cubic perovskite CsGeBr3 was studied in GLLB-SC, where its hole effective mass (harmonic mean over directions) equals 0.086 m_0.
Within DFT-PBE, GeSi5C6 in P3m1 (at 4 GPa) is found to have an atomic volume of 10.6 Å³ per atom.
Within DFT-r2SCAN, HfPd intermetallic in Pm-3m is found to have an atomic volume of 18.0 Å³ per atom.
Measurements on unstrained LiNbO3 (R3c) find an optical gap of 3.78 eV (single crystal, indirect, non-reduced crystal, optical absorption). trigonal LiNbO3 (-1.5% (0001) biaxial strain) was studied in DFT-PBE, where its theoretical VBM–CBM gap equals 3.54 eV.
Hf2WTiO8 (hafnium tungsten titanium oxide) in C2/m (+1.6% (010) biaxial strain) was studied in DFT-PBE, where its first-shell Hf bond distance (max.) equals 2.139 Å and its strain component in the direction normal to (010) equals -1.177 %.
cubic BaTiO3 in Pm-3m (external pressure of 4 GPa) was studied in DFT (LDA), where its lowest zone-center optical phonon frequency (negative if imaginary) equals -91.49 cm-1.
Within rev-vdW-DF2, Mo2S2SeTe in P3m1 is found to have an atomic volume of 20.4 Å³ per atom.
A freestanding sheet of SnSb2Te4 (strained +0.75% along both in-plane axes) was studied in DFT-r2SCAN, where its E_strained − E_unstrained equals 0.828 meV atom⁻¹ and its mean in-plane 2D stress (positive = tensile) equals 0.777 N/m.
Within DFT-PBE, ordered NbW0.5Mo0.5 in Pmm2 (external pressure of 8 GPa) is found to have a first-shell W bond distance (max.) of 2.791 Å and a (V − V_0)/V_0 of -3.284 %.
Experiment gives unstrained VPd3 (I4/mmm) a volume of 14.34 Å³/atom (diffraction). D022 VPd3 in I4/mmm (-2.4% biaxial strain in the (001) plane) was studied in PET-OMat-S (machine-learned potential), where its atomic volume equals 14.3 Å³ per atom.
AgCuAl in P3m1 (at 6 GPa) was studied in PET-OMat-S (machine-learned potential) (remark: without LO-TO splitting), where its maximum zone-center phonon frequency (no LO-TO splitting) equals 293 cm-1.
Within DFT-PBEsol, CaZn2P2 (calcium zinc phosphide) in P-3m1 (ε_[0001] = -1%, uniaxial) is found to have an E_strained − E_unstrained of 0.736 meV atom⁻¹ and a longitudinal stress in uniaxial tension (+) or compression (−) of -1.161 GPa.
Mg2CdZnO4 (magnesium cadmium zinc oxide) in P3m1 (P3m1 ordered phase, 10% dissimilar pairs) was studied in DFT-PBE, where its atomic volume equals 13.3 Å³ per atom.
Sr2HfLaO6 (strontium hafnium lanthanum oxide) in Fm-3m was studied in DFT-r2SCAN, where its formation enthalpy equals -3.14 eV per atom.
Measurements on VCoSi (Pnma) find a volume of 12.23 Å³/atom (293 K, diffraction). Within CHGNet 0.3.0 (machine-learned potential), VCoSi in Pnma is found to have an atomic volume of 12.0 Å³ per atom.
Ga7Te10 (gallium telluride) in R32 (external pressure of 6 GPa) was studied in HSE06@PBE, where its theoretical VBM–CBM gap equals 1.41 eV.
RbVMnO6 (rubidium vanadium manganese oxide) in Imma was studied in DFT (LDA) (remark: without LO-TO splitting), where its maximum zone-center phonon frequency (no LO-TO splitting) equals 843 cm-1.
Within MEAM (force field), MnFeCo6 in P4/mmm (at 3 GPa) is found to have an atomic volume of 11.1 Å³ per atom.
Within DFT (LDA), Fe2PtMn9 intermetallic in P4/mmm (ε_[100] = -3%, uniaxial) is found to have a c of 10.44 Å, a D_calc of 10.74 g/cm3, a mean NN distance of 2.385 Å, a shortest Fe–neighbor distance in the first coordination shell of 2.358 Å, a first-shell Fe bond distance (max.) of 2.450 Å and a mean transverse strain ε_trans of 1.116 %.
Within vdW-DF-cx, rock-salt ZrN in Fm-3m (remark: without LO-TO splitting) is found to have a maximum zone-center phonon frequency (no LO-TO splitting) of 502 cm-1.
Measurements on Ta2O5 (β) find a formation enthalpy of -489 kcal/mol (powder, 298.15 K, combustion bomb calorimetry). Within DFT-PBEsol, Ta2O5 (tantalum oxide) in Pmmn is found to have a formation enthalpy of -2.88 eV per atom.
Within DFT-PBE, Ti3InN4 (titanium indium nitride) in Pm-3m (remark: without LO-TO splitting) is found to have a maximum zone-center phonon frequency (no LO-TO splitting) of 609 cm-1.
Experimentally, MgAg (B2, Pm-3m) has a formation enthalpy of -0.195 eV/atom. MgAg intermetallic in R-3m was studied in DFT (LDA), where its formation enthalpy equals -0.14 eV per atom.
Within RPBE, ilmenite-type ZnSnO3 is found to have a hole effective mass (harmonic mean over directions) of 2.683 m_0.
Within SevenNet-0 (machine-learned potential), InAl5 intermetallic in C2/m (remark: doubtful: it relaxed to a cell whose proportions differ from the given one's by over 8%) is found to have a bulk modulus K of 50 GPa.
HfV4C3 (hafnium vanadium carbide) in P6_3/mmc (ε_[0001] = -2%, uniaxial) was studied in optB88-vdW, where its N(E) within ~0.4 eV of E_F equals 0.726 states/eV per atom.
Within DFT (LDA), Pb2ZrTiO6 in P4mm (+1% biaxial strain in the (001) plane, other dimensions held) is found to have a mean NN distance of 2.065 Å, a shortest Zr–neighbor distance in the first coordination shell of 1.974 Å and a first-shell Zr bond distance (max.) of 2.051 Å.
Within DFT-PBEsol, ordered Ge0.125Si0.875 in Pmm2 (remark: doubtful) is found to have an effective mass of electrons of 0.33 m_0.
A freestanding sheet of CuAlTe2 (copper aluminum telluride) was studied in PW91, where its electron affinity (EA) equals 3.61 eV.
Within SevenNet-l3i5 (machine-learned potential), NbSiC2 in P63mc is found to have a Hill-averaged shear modulus G_H of 59.42 GPa, an E_VRH of 160.5 GPa, a C11 of 292.0 GPa, a C12 of 117.5 GPa, a C13 of 122.2 GPa and a C33 of 301.4 GPa.
Within DFT (LDA), MgSn2Cd2S5 (magnesium tin cadmium sulfide) in Imm2 (under biaxial strain of +1.6% in the (010) plane, other dimensions fixed) is found to have a N(E) within ~0.2 eV of E_F of 0.138 states/eV per atom, an E_strained − E_unstrained of 5.874 meV atom⁻¹ and a direction-averaged in-plane stress σ_ip (positive for tension) of 2.718 GPa.
Within DFT-PBEsol, Ti3VO6 (titanium vanadium oxide) in R3 is found to have a net spin moment of 0.10 Bohr magnetons per atom.